First-principles data

Crystal	Space group	Case	measured	Method	Remark	Result
low cristobalite (SiO2)	-	-	highest zone-centre phonon 1196 cm⁻¹ (powder, infrared spectroscopy)	PBEsol	without LO-TO splitting	highest-frequency Γ mode without LO–TO splitting 1185 cm⁻¹
LaScB2O6	R-3	+0.75% uniaxial strain along [11-20]	-	r2SCAN	-	average volume per atom 11.9 A^3/atom
BiP3	R-3m	at 2 gigapascals	-	AM05	-	average DOS within approximately ±0.2 eV of the Fermi level 0.293 states/eV per atom
MoIr	Pm-3m	-	-	RPBE	-	average DOS within approximately ±0.2 eV of the Fermi level 2.018 states/eV per atom; mean Fermi velocity ⟨vF⟩ 3.833 10⁵ m/s; relative energy vs. the P-3m1 polymorph 217.0 meV per atom
GaScO3	R32	-	-	SevenNet-0 (machine-learned potential)	-	Hill shear modulus 76.39 GPa; VRH Young's modulus 202.1 GPa; C11 315.5 GPa; C12 154.4 GPa; C13 127.2 GPa; C33 271.9 GPa
anatase HfO2	-	-	-	LDA	-	lowest zone-center optical phonon frequency (negative if imaginary) 118.5 cm⁻¹
Pb2HgS2Te	I4mm	-	-	PBE	-	average DOS within approximately ±0.2 eV of the Fermi level 0.328 states/eV per atom
BaSrZr2O6	Amm2	+0.75% uniaxial strain along [010]	-	PBEsol	-	lattice parameter a 8.308 Å; unit-cell parameter b 5.928 Å; unit cell dimension c 5.881 Å; ρ 5.772 g/cm³; nearest-neighbor distance averaged over all atoms 2.212 Å; shortest Sr–X distance (X in the first shell) 2.703 Å
h-ScN	P63/mmc	-	ScN (Fm-3m): electronic permittivity 8.3 (film, spectroscopic ellipsometry), refractive index 2.46	PBEsol	doubtful	mean high-frequency relative permittivity 8.561; directionally averaged long-wavelength refractive index 2.926
NaBH4	P42/nmc	P-421c before relaxation	-	PBEsol	-	average volume per atom 8.8 A^3/atom
CsCaH3	Pm-3m	-	-	PBEsol	-	lowest zone-center optical phonon frequency (negative if imaginary) 114.1 cm⁻¹; mean high-frequency relative permittivity 3.666; directionally averaged long-wavelength refractive index 1.915; ne − no 0.000
Cs2O	Pnnm	-	Cs2O (R-3m): smallest direct gap 2.2 eV (powder, 4.2 K, optical absorption)	HSE06	-	computed direct gap Eg,dir 2.239 eV
Sn3GeTe4	R3m	-1.2% equibiaxial strain in (10-10)	-	GW (G₀W₀@PBE)	doubtful: the gap is so narrow that the bands may be crossed or inverted	computed band-gap energy 0.02 eV
Ti2NBr	P-6m2	-1% equibiaxial strain in (0001)	-	PBE	without LO-TO splitting	highest-frequency Γ mode without LO–TO splitting 406 cm⁻¹
corundum-type In2O3	R-3c	-0.8% equibiaxial strain in (0001)	unstrained In2O3 (R-3c): volume 12.61 Å³/atom (diffraction)	PBEsol	-	average volume per atom 12.7 A^3/atom
MgCd2ZnS4	P3m1	-2.4% uniaxial deformation along [11-20]	-	PBEsol	-	lattice parameter a 4.009 Å; unit cell dimension c 13.23 Å; ρ 4.066 g/cm³; nearest-neighbor distance averaged over all atoms 2.413 Å; shortest Mg–X distance (X in the first shell) 2.432 Å; maximum distance from Mg to its first-shell neighbors 2.440 Å